LDA gives Zn2SO4 (P2/c) (under biaxial strain of -0.75% in the (001) plane) a calculated band gap E_g of 2.5 eV.
HSE06 predicts that TiWO5 (Pmn2_1) has a calculated band gap E_g of 2.5 eV.
Experiment gives unstrained H2NiO2 (P-3m1) a band gap of 3.5 eV (powder, UV-Vis diffuse reflectance edge). LDA+U predicts that H2NiO2 (P-3m1) (-0.75% biaxial strain in the (0001) plane) has a calculated band gap E_g of 2.8 eV.
r2SCAN predicts that BaPbTi2O6 (Amm2) has a calculated band gap E_g of 2.7 eV.
GW (G0W0@LDA) predicts that HfZrS4 (P-3m1) has a calculated band gap E_g of 1.6 eV.
As measured, unstrained Sb2Te3 (R-3m) has a band gap of 0.3 eV (300 K). r2SCAN+D4 predicts that antimony(III) telluride (Sb2Te3) (R-3m) (under biaxial strain of +2% in the (0001) plane) has a calculated band gap E_g of 0.2 eV.
As measured, ScNbO4 (monoclinic wolframite-type, P2/c) has a band gap of 4.8 eV (powder, UV-vis diffuse reflectance). PBE gives ScNbO4 (P-4m2) a calculated band gap E_g of 1.8 eV.
LDA gives Mn2FeCo (Pmmm) (+1% biaxial strain in the (001) plane) a calculated band gap E_g of 0.0 eV.